Calculated properties

1. Na2Li2ZrSO3 [Cm, no. 8]: r2SCAN meta-GGA mean atomic volume 13 Å3/atom
2. Pt5ZnAl2 [Cmmm, no. 65]: PET-OMAD-S (machine-learned potential) mean atomic volume 14 Å3/atom
3. ordered PbSnS1.5Te0.5 [Amm2, no. 38]: rVV10 mean atomic volume 28 Å3/atom
4. SiO2 [P21/c, no. 14]: r2SCAN meta-GGA mean atomic volume 14 Å3/atom [experiment: SiO2 (P3121): volume = 12.56 Å³/atom (diffraction)]
5. Ag4SnSb [P4/mmm]: PET-OMat-S (machine-learned potential) mean atomic volume 21 Å3/atom
6. rhombohedral BaTiO3 [R3m]: N12 mean atomic volume 13 Å3/atom [experiment: volume = 12.83 Å³/atom (diffraction)]
7. Ti6CoCu5 [Cmm2]: r²SCAN+rVV10 mean atomic volume 14 Å3/atom
8. Sc4TaPN4 [Immm, no. 71]: DFT (PBEsol) mean atomic volume 12 Å3/atom
9. EuCrO4 [I41/amd, no. 141]: r2SCAN meta-GGA mean atomic volume 14 Å3/atom [experiment: volume = 13.76 Å³/atom (diffraction)]
10. Ga5NPAs3 [Cm]: DFT (PBEsol) mean atomic volume 19 Å3/atom
11. CuGaSe2 [I-42m, no. 121]: MS2 mean atomic volume 24 Å3/atom [experiment: CuGaSe2 (I-42d): volume = 21.76 Å³/atom (293 K, diffraction)]
12. HfV [Pm-3m]: DFT (PBEsol) mean atomic volume 17 Å3/atom
13. SrMg6AlIn [P4mm, no. 99]: MS-B86bl mean atomic volume 26 Å3/atom
14. TiWCu [P4/nmm, no. 129]: r²SCAN+D3(BJ) mean atomic volume 14 Å3/atom
15. CaLaPd4Ge2 [P-6m2, no. 187]: r2SCAN meta-GGA mean atomic volume 20 Å3/atom
16. Ca2Zn3Al [P63/mmc, no. 194]: HSEsol mean atomic volume 20 Å3/atom
17. Ca3MnCo2Ru3P6 [F222, no. 22]: PET-OMat-S (machine-learned potential) mean atomic volume 15 Å3/atom
18. SrCu4Ga4 [I4/m, no. 87]: r2SCAN meta-GGA mean atomic volume 18 Å3/atom
19. LaFeCoAsN [Cmc21]: DFT (PBEsol) mean atomic volume 14 Å3/atom
20. ordered Ag2Al0.5Ga0.5 [P321, no. 150]: PET-OMat-S (machine-learned potential) mean atomic volume 17 Å3/atom
21. ordered AgAlTe0.5Se1.5 [Fmm2, no. 42]: DFT (PBEsol) mean atomic volume 25 Å3/atom
22. SnSe [P21/m]: r²SCAN+rVV10 mean atomic volume 27 Å3/atom [experiment: SnSe (Fm-3m): volume = 27.27 Å³/atom (diffraction)]
23. ordered CdTe0.5Se0.5 [Pmc21, no. 26]: SevenNet-l3i5 (machine-learned potential) mean atomic volume 33 Å3/atom
24. MnCoCuAl [F-43m, no. 216]: DFT (PBEsol) mean atomic volume 12 Å3/atom
25. Zn6SiGe2O12 [P1]: DFT (PBEsol) mean atomic volume 13 Å3/atom
26. Rb2MgSnTe4 [I-42m]: SevenNet-l3i5 (machine-learned potential) mean atomic volume 38 Å3/atom
27. Ti3TaRu4 [P4/mmm, no. 123]: PET-MAD-S 1.6 (machine-learned potential) mean atomic volume 15 Å3/atom
28. CaZn2Sn2 [I4/mmm, no. 139]: PET-OMAD-S (machine-learned potential) mean atomic volume 23 Å3/atom
29. Ta3S2 [I4/mmm, no. 139]: rev-vdW-DF2 mean atomic volume 17 Å3/atom [experiment: Ta3S2 (Aem2): volume = 18.05 Å³/atom (diffraction)]
30. Mn3VCr3Ru [Pmmm, no. 47]: OFR2 (remark: doubtful) mean atomic volume 12 Å3/atom
31. Hg3Zn2Te5 [C2]: HSE06 hybrid DFT mean atomic volume 33 Å3/atom
32. MgZr2Rh [P4mm, no. 99]: PET-OMAD-S (machine-learned potential) mean atomic volume 19 Å3/atom